HSE06 predicts that chalcopyrite CuGaS2 (I-42d) (+1.5% biaxial strain in the (001) plane, other dimensions held) has a theoretical minimum direct band gap of 2.019 eV, an E_strain of 4.388 meV per atom and a ⟨σ_∥⟩ (tension positive) of 2.377 GPa. Experimentally, unstrained CuGaS2 (chalcopyrite, I-42d) has a band gap of 2.38 eV (298 K).
HSE06 predicts that BaZrO3 (I4/mcm) has a theoretical minimum direct band gap of 4.730 eV. As measured, BaZrO3 (cubic perovskite, Pm-3m) has a smallest direct gap of 4.89 eV (UV-visible transmittance).
TASK gives SrAl2C2 (P-3m1) a theoretical minimum direct band gap of 2.163 eV.
HSE12s gives Ga4As2BiP (I-4) (+1.6% (110) biaxial strain) a theoretical minimum direct band gap of 0.486 eV, an E_strain of 5.682 meV per atom and a ⟨σ_∥⟩ (tension positive) of 2.316 GPa.
r2SCANh predicts that Ba4N2HI (R-3m) (under uniaxial strain of +2.25% in the [0001] direction, other dimensions fixed) has a theoretical minimum direct band gap of 2.090 eV.
HISS gives WC-type ZrS (-2% (10-10) biaxial strain) (remark: doubtful) a theoretical minimum direct band gap of 0.541 eV.
LDA predicts that CsSnP (R3m) has a theoretical minimum direct band gap of 0.590 eV.
HSE06 predicts that Ru3As7P5 (P1) (+3% [010] uniaxial strain) has a theoretical minimum direct band gap of 1.795 eV.